DFT results

With optB88-vdW, we obtain for a (101)-oriented HfP2Sc2 surface [P4/mbm, no. 127] (12.7 Å thick film) a work function of 3.89 eV.
Calculations on N substituting for O in Sr2FeTaO6 [Fm-3m] (1 in 24) with r²SCANh (remark: not the ground state) yield a computed largest eigenvalue gap in the neighborhood of the Fermi level of 1.314 eV, a computed energy separation between the highest filled and lowest empty states of 1.314 eV, a total spin magnetic moment of the cell of 19 μ_B and a maximum site-projected spin moment of 4.151 μ_B. Experimentally, Sr2FeTaO6 (alloy, Pnma) has a band gap of 2.08 eV (nanostructure, diffuse reflectance).
With PBEsol, we obtain for CaZn2Al2 [I4/mmm] (remark: doubtful: it relaxed to a cell whose proportions differ from the given one's by over 8%) an elastic Debye temperature θ_D of 401.9 K.
Calculations on AuIn3 [Fm-3m, no. 225] with HSE06 yield a density of states within about 0.4 eV of the Fermi energy of 0.396 states/eV per atom.